Task: estimate the LDA result for Kr (Fm-3m) (at 4.5 GPa).
Answer: average electron effective mass 0.36 m₀
In experiments on Kr (solid, Fm-3m) at ambient pressure, the electron mass is 0.5 m_e (from Wannier series of methyl iodide impurity, impurity absorption spectra).

Q: What does HSE06 give for Tl2LaAcTe3Se (C2/m)?
A: The average electron effective mass is 0.65 m₀.

Task: estimate the SCAN result for ordered Sc0.25In0.5Al0.25N (P4/mmm).
Answer: average electron effective mass 0.15 m₀

Task: estimate the r2SCAN result for Li2HgGeS3Se (Cm).
Answer: average electron effective mass 0.21 m₀

Q: What does AM05 give for orthorhombic tridymite (SiO2) (C2221)?
A: The average electron effective mass is 0.57 m₀.
In experiments on SiO2 (amorphous), the electron mass is 0.5 m_e (film, tunnelling effective mass, thermally grown thin oxide, Fowler-Nordheim tunnelling).

Q: What does r2SCAN give for ordered CuGa0.5Al0.5S2 (I-4)?
A: The average electron effective mass is 0.22 m₀.

Q: What does LDA give for wurtzite ZnTe (P63mc) (-2.4% biaxial strain in the (10-10) plane, other dimensions held) (remark: doubtful: the result may owe much to the strain of another method's geometry)?
A: The average electron effective mass is 0.08 m₀.
When unstrained ZnTe (F-43m) is measured, the electron mass is 0.13 m_e.

Q: What does HSE12s give for Pb3O4 (Pbam) (+0.5% (001) biaxial strain)?
A: The average electron effective mass is 0.47 m₀.